When Ba5Tc6O18 [P-6m2] is calculated with r²SCAN, the bulk elastic modulus is 144 GPa.
We ran r²SCAN on Rb2Ba2OTe2 [I4/mmm] and found that its bulk elastic modulus is 25 GPa.
We ran r²SCAN on BeAl2SiN4 [I-4] and found that its bulk elastic modulus is 222 GPa.
We ran r²SCAN on Al2O(P2O7) [C2/c] and found that its bulk elastic modulus is 83 GPa. When Al2O(P2O7) (berlinite, P3121) is measured, the bulk modulus is 29.3 GPa (single crystal, 298 K, adiabatic).
When YVNi [P-4m2] is calculated with r²SCAN, the bulk elastic modulus is 88 GPa.
We ran r2SCAN+rVV10 on vacancy-ordered double perovskite Rb2ZrI6 [Fm-3m] and found that its bulk elastic modulus is 14 GPa.
We ran r²SCAN on Zr2Co2NiCuIn2 [P-4m2] and found that its bulk elastic modulus is 140 GPa.
We ran r2SCAN+rVV10 on V2O5 [C2/m] and found that its bulk elastic modulus is 59 GPa. Measurements on V2O5 (Pmmn) find a bulk modulus of 50 GPa.
When FeAu2 [I4/mmm] is calculated with r²SCAN, the bulk elastic modulus is 148 GPa.
When ScZr8Co9Ni3Sn9 [P31m] is calculated with r²SCAN, the bulk elastic modulus is 128 GPa.
We ran r2SCAN+U on CuZnFe4O8 [F-43m] and found that its bulk elastic modulus is 181 GPa.
When CoPdS2 [C2] is calculated with r²SCAN, the bulk elastic modulus is 81 GPa.
We ran r²SCAN on Ni3Pd5Cu4 [P4/mmm] and found that its bulk elastic modulus is 182 GPa.
We ran r²SCAN on Mn2GeC [P63/mmc] and found that its bulk elastic modulus is 166 GPa.
We ran r2SCAN+U on LiCoO2 [Pna21] and found that its bulk elastic modulus is 89 GPa. In experiments on LiCoO2 (layered rhombohedral (O3), R-3m), the bulk modulus is 141 GPa (powder, 300 K, high-pressure synchrotron XRD).
We ran r²SCAN on Y2Fe [Pnma] and found that its bulk elastic modulus is 50 GPa.
When Fe3Co4In [Im-3m] is calculated with GGA-PBEsol, the bulk elastic modulus is 195 GPa.
We ran r²SCAN on B2 HfCo [Pm-3m] and found that its bulk elastic modulus is 151 GPa.
When Y3Al5O12 [Pm] is calculated with r²SCAN, the bulk elastic modulus is 135 GPa. Experiment gives Y3Al5O12 (Ia-3d) a bulk modulus of 180 GPa.
When NiGa [P6/mmm] is calculated with r²SCAN, the bulk elastic modulus is 147 GPa.
When CoN2 [Pa-3] is calculated with r²SCAN, the bulk elastic modulus is 263 GPa. Measurements on CoN2 (Pnnm) find a bulk modulus of 216 GPa (in situ high-pressure X-ray diffraction).
We ran r²SCAN on ScZr5O9Se2F [Pmm2] and found that its bulk elastic modulus is 79 GPa.
We ran r²SCAN on BaCaPb2Sn2 [R-3m] and found that its bulk elastic modulus is 34 GPa.
When MoCrC2 [Pmm2] is calculated with GGA-PBEsol, the bulk elastic modulus is 363 GPa.